Computed values

rev-vdW-DF2 run on ordered RhSn1.5Si0.5 (Fmm2, orthorhombic) finished: calculated band gap = 0.00 eV
HSE12s run on InV4C2As (P-6m2, hexagonal) finished: density of states within about 0.2 eV of the Fermi level = 0.441 states/eV per atom
HSE06+D3 run on BeZnBr4 (I222) finished: volume = 30.5 Å³/atom
HSE03 run on BaTeSe2 (P4mm, tetragonal), (001) in-plane biaxial strain of +1% finished: calculated band gap = 0.00 eV
MVS run on CrPb2O4 (I4/mmm, tetragonal), with the lattice vectors of Ba2CrO4 finished: net magnetic moment = 0.29 μB/atom
DFT (r2SCAN) run on Sn3InLu2O6 (C2/m, monoclinic), (010) in-plane biaxial strain of -1% finished: lattice constant a = 5.716 Å, lattice constant b = 10.08 Å, lattice constant c = 6.990 Å, density = 7.862 g/cm³, mean distance to the nearest neighbour = 2.215 Å, shortest distance from O to its first shell of neighbours = 2.183 Å
DFT (PBEsol) run on CaLaAsTe (R3m) finished: lowest optical phonon at the zone centre (negative if imaginary) = 94.10 cm⁻¹
DFT (PBEsol) run on AlCu5Ag2 (I4/mmm, tetragonal) finished: lowest optical phonon at the zone centre (negative if imaginary) = 55.42 cm⁻¹, resistivity from phonons at 300 K (in the basal plane) = 4.461 μΩ cm, resistivity from phonons at 300 K (along c) = 4.726 μΩ cm, electron-phonon coupling constant λ = 0.226, electrons' mean free path at 300 K = 20.30 nm
PET-OMAD-S (machine-learned potential) run on SnP2 (Pa-3, cubic) finished: Poisson's ratio (Hill average) = 0.263, longitudinal speed of sound in a polycrystal = 5.239 km/s, transverse speed of sound in a polycrystal = 2.973 km/s, elastic Debye temperature = 357.7 K
RPA@r2SCAN run on RbNa2H3 (Immm) finished: formation energy = -0.29 eV/atom
DFT-LDA run on ordered Ta0.75Nb0.25Rh (I4/mmm, tetragonal) finished: formation energy = -0.47 eV/atom
DFT (PBEsol) run on SnMg7 (Fm-3m, cubic) (remark: without LO-TO splitting) finished: highest zone-center phonon frequency = 250 cm-1
BLYP+SOC run on PtNO2F6 (Cmmm) (remark: doubtful: the run may have ended in a false, metastable or unconverged electronic or spin state) finished: net magnetic moment = 0.00 μB/atom
vdW-DF-cx run on rock-salt ZnO (Fm-3m) finished: calculated smallest direct gap = 2.271 eV; vs measured: ZnO (P63mc): band gap = 3.28 eV (powder, 300 K, photoluminescence)
hybrid DFT (HSE06) run on ZnHg2BeTe4 (R3m, rhombohedral), (10-10) in-plane biaxial strain of +1.2% finished: calculated band gap = 0.70 eV
r2SCAN+SOC run on diyttrium carbide (Y2C) (P-3m1, trigonal) finished: density of states within about 0.2 eV of the Fermi level = 0.862 states/eV per atom, mean Fermi velocity = 2.245 10⁵ m/s, energy relative to the R-3m structure = 30.33 meV/atom